DFT results

formula & symmetry & system & method & remark & net moment [μB per atom] & experiment \\
\hline
SrPdMnGe2 & I-4m2 & - & LDA & - & 0.48 & - \\
VFeIrNi & Pmmm & (001)-plane biaxial strain: +1% & GGA-PBEsol & doubtful & 0.41 & - \\
SnV2S5Te & P3m1 & - & r²SCAN & - & 0.22 & - \\
CsPrCdSe3 & Cmcm & -1% biaxial strain in the (001) plane & HSE & - & 0.33 & - \\
MnFe & P-6m2 & ordered, space group P-6m2, 64% unlike pairs & GGA-PBEsol & doubtful & 0.07 & - \\
KOsOCl4 & C2/m & - & rev-vdW-DF2 & - & 0.13 & - \\
LaNi2O4 & I4_1/a & - & HSE & - & 0.14 & - \\
Co6CuAg & Pmm2 & under 10 GPa & HSE & doubtful: the cells may be in different spin or electronic states, so their differences needn't come from the stated change & 1.44 & - \\
YUBi2 & P4/mmm & - & LDA & - & 0.65 & - \\
Fe2Co2Sn & R-3m & - & GGA-PBEsol & - & 1.57 & - \\
Ru2Rh3Ag3 & Pmm2 & - & HSE12 & - & 1.03 & - \\
MnAl6Pb2 & P-62m & - & HISS & - & 0.24 & - \\
UCu2Si2 & P4/nmm & - & GGA-PBEsol & - & 0.44 & UCu2Si2 (I4/mmm): saturation moment per atom 0.31 μB (single crystal, 4.2 K, magnetisation) \\
CdMn2Rh3 & P4/mmm & - & r²SCAN & - & 1.39 & - \\
Ru2Co4Ni & R3m & - & r²SCAN & - & 1.29 & - \\
Fe3GaSn2 & P6/mmm & - & GGA-PBEsol & not the ground state & 0.85 & - \\
MnPd5As & P4/mmm & biaxially strained by -3% in the (001) plane, cell otherwise fixed & r²SCAN & not the ground state & 0.00 & - \\
Fe2Co4AlGe & P4/nmm & - & r²SCAN & - & 1.38 & - \\
MnCd2 & P4/mmm & lattice fixed to that of MnAl2 & LDA & - & 0.63 & - \\
MnFe4Pt2Ni & Pm & - & r²SCAN & - & 2.16 & - \\
MnCoPd2Ni2 & P2/m & - & AM05 & - & 1.18 & - \\
NbCo4Pt & F-43m & biaxially strained by +3% in the (001) plane, cell otherwise fixed & HSE & - & 1.18 & - \\
Au3CoIn2 & P3m1 & - & r²SCAN & - & 0.28 & - \\
Ti2VSSe5 & P3m1 & - & rev-vdW-DF2 & - & 0.11 & - \\
VCl3 & R-3 & - & HSE & - & 0.50 & - \\
CaCoSb2 & P4/nmm & - & BLYP & - & 0.14 & - \\
MgCu2F6 & P-31m & - & r²SCAN & - & 0.22 & - \\
TiNb3SSe7 & Pm & - & r2SCAN+D3(BJ) & doubtful: a missing or small moment may come from starting with too little spin, or none & 0.09 & - \\
Mn2IrRh2PtAl2 & I-4 & - & GGA-PBEsol & - & 1.11 & - \\
LuVF6 & Fm-3m & - & r2SCAN+SOC & - & 0.25 & - \\
PtCoSn & C2/m & on the lattice of PtCoGa & r²SCAN & - & 0.41 & - \\
tetragonal rutile vanadium(IV) oxide & - & ferromagnetic alignment & LDA & - & 0.30 & - \\